Simulation summary

Q: What does v2-sregTM give for Rh2AuAl in P4/mmm, #123?
A: The density of states within about 0.2 eV of the Fermi level is 0.948 states/eV per atom and the mean Fermi velocity is 2.988 10⁵ m/s.

Q: What does r2SCAN give for ordered NaAgBr1.5I0.5 in P4/mmm, #123?
A: The mean electron effective mass is 0.25 m_e.

Task: estimate the PBEsol result for ordered Sr0.5Ba0.5F2 in R-3m, #166.
Answer: bulk modulus 68 GPa

Task: estimate the PBEsol result for AgAlSnSe4 in I-4, #82 (remark: doubtful).
Answer: mean electronic relative permittivity 8.878 and long-wavelength refractive index (mean over directions) 2.980

Q: What does HSE06 give for HfThCl8 in I-4m2, #119?
A: The formation energy is -2.1 eV/atom.

Q: What does LDA give for BSF in P2_1/m, #11?
A: The lowest optical phonon at the zone centre (negative if imaginary) is 86.74 cm⁻¹.

Task: estimate the r2SCAN result for Hf2V2CN2 in Imm2, #44 (remark: without LO-TO splitting).
Answer: highest zone-center phonon frequency 674 cm-1

Q: What does HSE06 give for Hf2Pt2GaSb in I-42d, #122?
A: The computed band gap is 1.3 eV.

Task: estimate the PBEsol result for NbMo in Pm-3m, #221.
Answer: bulk modulus 235 GPa

Task: estimate the PBEsol result for Hf3B4 in Immm, #71.
Answer: density of states within about 0.2 eV of the Fermi level 0.380 states/eV per atom

Q: What does PBEsol give for Sc2CuAuC in P4/mmm, #123 (at 4 GPa)?
A: The volume is 15 Å³/atom.

Task: estimate the PBEsol result for SrAl4S7 in C2/c, #15 (-1% uniaxial deformation along [010]).
Answer: lowest optical phonon at the zone centre (negative if imaginary) 29.44 cm⁻¹, mean electronic relative permittivity 4.665 and long-wavelength refractive index (mean over directions) 2.160

Task: estimate the r2SCAN result for LiAuCl2 in I-42d, #122.
Answer: volume 23 Å³/atom

Task: estimate the r2SCAN result for BaRaSe2 in P4/mmm (1 + 1 superlattice).
Answer: mean electronic relative permittivity 4.677, long-wavelength refractive index (mean over directions) 2.163 and birefringence (extraordinary less ordinary index) 0.000

Q: What does r2SCAN+D3(BJ) give for Fr2TiCl6 in Fm-3m, #225?
A: The computed band gap is 2.6 eV.

Task: estimate the HSE06 result for Rh2Sb in Fm-3m, #225.
Answer: volume 18 Å³/atom
When Rh2Sb (Pnma) is measured, the volume is 15.89 Å³/atom (diffraction).